Task: estimate the PBEsol result for MnCdNi2 [I4/mmm].
Answer: cell volume per atom 13 Å³/atom

Task: estimate the MACE-MPA-0 (machine-learned potential) result for Ba2NiAl [R3m].
Answer: cell volume per atom 39 Å³/atom

Q: What does MACE-MPA-0 (machine-learned potential) give for Ti2Pt2InSb [I-42d] (+1.2% biaxial strain in the (001) plane)?
A: The cell volume per atom is 20 Å³/atom.

Q: What does r2SCAN give for Hg2Cd3Se5 [R3m]?
A: The cell volume per atom is 29 Å³/atom.

Task: estimate the MACE-MPA-0+D3(BJ) (machine-learned potential) result for TiGeO4 [I-4] (ε_biax = +1.5% in the (001) plane).
Answer: cell volume per atom 20 Å³/atom

Q: What does PET-MAD-S 1.6 (machine-learned potential) give for InGaNAs [Pm]?
A: The cell volume per atom is 19 Å³/atom.

Q: What does HSE06 give for hexagonal C40 titanium disilicide (P = 3 GPa)?
A: The cell volume per atom is 14 Å³/atom.
When TiSi2 (Fddd) at ambient pressure is measured, the volume is 14.14 Å³/atom (diffraction).

Q: What does rev-vdW-DF2 give for gallium oxide [Pnma] (uniaxial strain ∥ [100]: +0.75%)?
A: The cell volume per atom is 12 Å³/atom.
Experimentally, unstrained Ga2O3 (C2/m) has a volume of 10.44 Å³/atom (273 K, diffraction).